First-principles data

amorphous indium gallium zinc oxide with an atomic ratio of In:Ga:Zn = 4:1:1, O atom (bonded to 3 In and 1 Zn; 3.82 Å from the defect) at interstitial H (charge +1; as a hydroxyl; nearest metals Zn at 2.2 Å, Zn at 2.3 Å, In at 2.7 Å, In at 2.7 Å and In at 2.8 Å) by LAK on r²SCAN geometries (remark: such values missed their lab check; a learned potential made the glass; includes a lasting rearrangement of the glass) → C_Q (e²qQ/h) of ¹⁷O 3.61 MHz
gaseous GaH2(NEt2), name: (diethylamido)dihydridogallium by B2GP-PLYP-D3(BJ)//ωB97X-D3(BJ) (remark: not checked against measurements) → first adiabatic ionization energy 7.71 eV
gas-phase dissociative electron attachment e⁻ + GaCl2(NEt2) → GaCl2⁻ + NEt2 by B2GP-PLYP-D3(BJ)//ωB97X-D3(BJ) (remark: not checked against measurements) → 0 K thermochemical limit for the reaction 0.21 eV
cyclo[CH2CH2CH2CHCH] adsorbed on Co(0001) by optB88-vdW//rev-vdW-DF2 (remark: the same calculation in rev-vdW-DF2 missed its lab check on binding energies) → adsorption free energy in the harmonic approximation at 200 °C and 10 Pa 0.23 eV, adsorption free energy in the harmonic approximation at 300 °C and 10 Pa 0.51 eV, adsorption free energy in the harmonic approximation at 400 °C and 10 Pa 0.78 eV
aqueous cleavage of the Ga-O bond of Ga(OH)2(H2O)-OSn(OH)3 (a cluster model of an oxide of In, Ga, Zn or Sn, such as IGZO or ITO) by HF with H3O⁺, via initial addition of the incoming ligand to the metal, 1 M etchant as a preformed complex, 3 added explicit waters by ωB97M-V/SMD//B3LYP-D4 (remark: this method missed its lab check; includes the metal's uptake of water; the metal may hold too few waters; forms with a further bridge, which can be much lower, were left out) → electronic energy of the reactant complex relative to the isolated reactants -139.8 kJ mol⁻¹, ΔE<sub>el</sub>(separated reactants → TS1, Ga–F formation + H transfer) -123.2 kJ mol⁻¹, E<sub>el</sub>(intermediate) − E<sub>el</sub>(separated reactants) with the bond intact and a new non-H2O ligand on the metal -186.8 kJ mol⁻¹, relative electronic energy of TS2 (Ga-O scission, separated reactants as zero) -154.3 kJ mol⁻¹, electronic energy of the post-reactive complex measured from the reactants at infinite separation -156.1 kJ mol⁻¹
amorphous indium gallium zinc oxide with an atomic ratio of In:Ga:Zn = 2:2:1, In atom (bonded to 5 O; 3.32 Å from the defect) at interstitial H (charge -1; as H on metal; nearest metals Ga at 1.6 Å, In at 2.5 Å, Zn at 3.3 Å, Zn at 3.3 Å and In at 3.3 Å) by DFT (r2SCAN) (remark: such values missed their lab check, which had only other elements; a learned potential made the glass; usually not the lowest form at this charge) → ¹¹⁵In C_Q 99 MHz, asymmetry η<sub>Q</sub> of the quadrupole coupling tensor 0.64
gas-phase reaction Sc(Me-amd)Cp2 → ScHCp2 + CH3NC(CH3)NCH2, Me-amd: N,N'-dimethylacetamidinate by RPBE//PBE0-D3(BJ) (remark: not checked against measurements) → enthalpy of reaction at 298 K 252.2 kJ mol⁻¹
amorphous In-Ga-Zn oxide (In:Ga:Zn = 1:1:2), O atom (bonded to 1 In and 3 Zn at 1.94 to 2.25 Å), defect-free, quenched sample 3 by r²SCAN with semicore states (remark: such values missed their lab check; a learned potential made the glass) → C_Q (e²qQ/h) of ¹⁷O -1.49 MHz
H-covered amorphous InGaZnO<sub>4</sub> (15.5 H/nm², initially bare), periodic surface cell, 1.16 nm² in area by r²SCAN+rVV10 (remark: a rebuilt layer, which a real surface needn't reach; electrons probably enter the slab's conduction band, so it's sensitive to the cell and method; one patch of a glass that a learned potential made) → mean QTAIM (Bader) atomic charge in the starting surface, surface Ga subsequently bonded to 1 added H 1.92 e, mean net atomic charge (Bader) after modification, surface Ga with 1 added H neighbors 1.68 e, average initial length of the Ga–O back bonds left unbroken by the modification, for surface Ga atoms that bond to 1 added H 1.880 Å, mean bond distance from surface Ga carrying 1 added H to its back-bonded O neighbors, intact bonds, after modification 1.909 Å
gaseous GaMe3(C2H4), name: (ethylene)trimethylgallium by PBE0-D3(BJ)//ωB97X-D3(BJ) (remark: not checked against measurements) → vertical ionization potential 8.96 eV, first adiabatic ionization energy 8.01 eV, electron affinity (adiabatic) 0.48 eV, vertical electron detachment energy of the anion 1.85 eV
amorphous SiO<sub>2</sub> surface with an OH density of 4.1 nm⁻², trichloro(cyclopentadienyl)hafnium adsorbed on a full inhibitor layer of acetic acid (bound by AcOH + OH* → C2H3O2* + H2O; 3.4 per nm²), less one molecule per cell,, 1.45 nm² of surface per supercell by optB88-vdW//r²SCAN+rVV10 (remark: not checked against measurements; one patch of a glass that a learned potential made; the slab has a lower form) → adsorption energy for molecular (undissociated) adsorption, negative if favorable -1.02 eV
amorphous indium gallium zinc oxide with an atomic ratio of In:Ga:Zn = 1:3:6, metal with a share of the trapped electrons at an O vacancy (charge 0) by LAK on r²SCAN geometries (remark: such values missed their lab check; a learned potential made the glass; some sites include a lasting rearrangement of the glass) → magnitude of the ⁶⁷Zn quadrupole coupling constant C_Q, averaged over 8 sites where the metal is Zn 19.6 MHz, min abs(C_Q) of ⁶⁷Zn over 8 sites where the atom is Zn 13.2 MHz, unsigned ⁶⁷Zn QCC (C_Q), max. over 8 Zn sites 28.6 MHz, ⁶⁷Zn NQCC (C_Q) magnitude scatter (1σ, N = 8 Zn sites) 5.5 MHz
monoclinic ZrO<sub>2</sub>, space group P21/c, with Te substituted on 3.12% of the cation sublattice, fully relaxed, single Zr<sub>31</sub>TeO<sub>64</sub> SQS by r²SCAN+rVV10 → mean BEC of Te 5.49 e, mean BEC of Zr 5.32 e, mean BEC of O -2.66 e
a free-standing (100) film of 4 cation layers cut from body-centred tetragonal (P42/mnm) GaN, indexed on a 5.5 × 5.5 × 3.2 Å cell, bare by r²SCAN+rVV10 (remark: not checked against measurements) → average Bader charge on the cations of cation plane 1, counting inwards from the surface (mean of the two sides) 1.60 e, average Bader charge on the cations of cation plane 2, counting inwards from the surface (mean of the two sides) 1.63 e
gaseous RuCl2(OH), name: dichloro(hydroxo)ruthenium by B2GP-PLYP-D3(BJ)//ωB97X-D3(BJ) (remark: a ground state's spin is unsure) → ΔE<sub>el</sub>(quartet → doublet) 0.16 eV
Ta(CH<sub>3</sub>)* → Ta(CH<sub>2</sub>)* + H* on the Si-terminated TaSi<sub>2</sub>(10-12) surface by harmonic transition-state theory on RPBE//rev-vdW-DF2 (remark: the barrier may be too low, as DFT didn't follow the whole path) → log₁₀ of the forward rate constant k<sub>f</sub> (s⁻¹) at 200 °C -0.3, log₁₀ of the forward rate constant k<sub>f</sub> (s⁻¹) at 300 °C 1.8, log₁₀ of the forward rate constant k<sub>f</sub> (s⁻¹) at 400 °C 3.2, log10 of the backward rate constant in site⁻¹ s⁻¹ at 300 °C and unit coverages 7.0
Pca2_1 HfO<sub>2</sub> (101) slab in vacuum (8 cation layers), polar c axis, 1 O replaced with F (2 F per O) on each face of a 36 Å² surface cell by one-shot HSE06 on r²SCAN+rVV10 orbitals and geometries (remark: not checked against measurements; it may have no barrier to the lower form; only metastable; the k-mesh can miss a band edge) → E<sub>ea</sub> relative to the bulk conduction-band edge (positively polarised face) 2.04 eV, electron affinity χ of the negatively poled surface, referenced to the bulk conduction band minimum 4.39 eV
AlMe3 adsorbed on fluorinated bixbyite In2O3(111), with 10.1 F per nm², molecularly adsorbed at 0.56 per nm² by r²SCAN+rVV10 (remark: not checked against measurements; partly dissociated, with a bond stretched by over 18%; one of several forms of this termination; counts from the monomer, though the vapour can be largely dimers; at best metastable, as a reacted form is lower in r2SCAN+rVV10) → adsorption energy (negative if bound) -2.19 eV
L21 Ru<sub>2</sub>NbAl by DFT (r2SCAN) → length of lattice vector a 6.154 Å; vs experimental value: a = 6.15 Å (295 K, powder X-ray diffraction)
gas-phase reaction HfI4 + Si(NH2)(OSiH3)3 → Hf(NHSi(OSiH3)3)I3 + HI, second reactant: a molecular model of an amino group on oxide; surface modeled: silicon oxynitride by ωB97M-V//ωB97X-D3(BJ) (remark: not checked against measurements; another of the model's groups binds in the highest saddle, which may lie too low) → enthalpy of the singlet transition state relative to the separated reactants at 298 K 8.7 kJ mol⁻¹
Zn–Hg pair (neutral atoms, isolated), lowest-energy electronic solution found, interaction potential in units of the bare nucleus–nucleus Coulomb energy by scalar-relativistic r²SCAN (remark: not checked against measurements) → screening function at an interatomic distance of 1.4 Å 0.00140, screening function at an interatomic distance of 1.5 Å 0.000973, screening function at an interatomic distance of 1.6 Å 0.000676, screening function at an interatomic distance of 1.8 Å 0.000321, screening function at an interatomic distance of 2 Å 0.000148, screening function at an interatomic distance of 2.2 Å 6.39e-05
amorphous In-Ga-Zn oxide (In:Ga:Zn = 5:1:6), O atom (neighbours Zn at 1.91 Å (which has 4 O), In at 2.15 Å (5 O), In at 2.35 Å (6 O), In at 2.43 Å (6 O); 2.79 Å from the defect) at an O vacancy (charge +2; the missing O was bonded to 2 In and 2 Zn; nearest metals Zn at 1.9 Å, In at 2.2 Å, In at 2.3 Å, Zn at 2.6 Å and Ga at 3.2 Å) by HSE06 on r²SCAN geometries (remark: such values missed their lab check; a learned potential made the glass; the sign means little, as η is near 1) → C_Q (e²qQ/h) of ¹⁷O 3.27 MHz, asymmetry η<sub>Q</sub> of the quadrupole coupling tensor 0.91
amorphous MoO3 with 4.1 OH per nm² (a model of molybdenum's native oxide), reaction O-H* + MoO2(acac)2 → O-MoO(OH)(acac)2* (MoO2(acac)2 = bis(acetylacetonato)dioxomolybdenum), 1.46 nm² cell by r²SCAN+rVV10 (remark: this method missed its lab check on barriers; from a constrained structure, not a true saddle; one patch of a glass that a learned potential made) → transition-state energy relative to the adsorbed state 0.81 eV, transition-state energy referenced to the reactants at infinite separation -0.94 eV
the reaction SiH3OC(CH3)(CHC(CH3)(O))* → SiH2OC(CH3)(CHC(CH3)(O))* + H* on Si-terminated CoSi2(111) by optB88-vdW//rev-vdW-DF2 (remark: the same calculation in rev-vdW-DF2 missed its lab check; the saddle is mainly another motion than the bond's breaking) → E<sub>TS</sub> relative to the gas-phase reactant -0.93 eV